[HSE] Mg2HgZn2Te5 (R3m): calculated smallest direct gap = 1.417 eV
[r²SCAN] IrAsTe (No. 29): electron effective mass = 0.83 m_e
[GGA-PBEsol] In4PAs3 (No. 38): volume = 27.5 Å³/atom
[LAK] Cs3VO4 (Imm2), on the lattice of Cs3TaO4: electron effective mass = 0.64 m_e
[r²SCAN] RhIn3 (No. 136), 2 GPa: volume = 21.8 Å³/atom
[HSE] α-TeO2 (P41212): calculated smallest direct gap = 4.209 eV, median energy of the optical transitions = 7.907 eV [expt.: smallest direct gap 3.79 eV (alpha-TeO2 (paratellurite), powder, diffuse reflectance spectroscopy)]
[r2SCANh] RuAuF6 (P-31c): largest spin moment on one atom = 1.800 μB
[DFT-LDA] CoFe7 (Fm-3m) (remark: doubtful: it includes the strain energy of another functional's geometry): formation energy = 0.27 eV/atom